{"formula": "LaSc4InN6", "sg": "C2/m, monoclinic", "xc": "r2SCAN meta-GGA", "atomic volume [Å3/atom]": 12.9}
{"formula": "Al3PAsSb", "sg": "Imm2, orthorhombic", "xc": "DFT (PBE)", "atomic volume [Å3/atom]": 24.6}
{"formula": "Be2CdZnTe4", "sg": "Cm, monoclinic", "xc": "PBE+D3(BJ)", "atomic volume [Å3/atom]": 26.1}
{"formula": "Ta4Nb2N3", "sg": "Cm", "xc": "DFT (PBEsol)", "atomic volume [Å3/atom]": 13.1}
{"formula": "lutetium oxide", "sg": "P-3m1, trigonal", "xc": "DFT (PBEsol)", "atomic volume [Å3/atom]": 12.2, "experimental value": "Lu2O3 (I213): volume 13.94 Å³/atom (diffraction)"}
{"formula": "Co10Ag3Pd", "sg": "Pm, monoclinic", "xc": "DFT (PBE)", "atomic volume [Å3/atom]": 12.8}
{"formula": "Sr3CdIrO6", "sg": "R-3c", "xc": "MACE-MPA-0 (machine-learned potential)", "atomic volume [Å3/atom]": 14.8}
{"formula": "CaMg3F8", "sg": "Pm-3m, cubic", "xc": "PW91", "atomic volume [Å3/atom]": 11.2}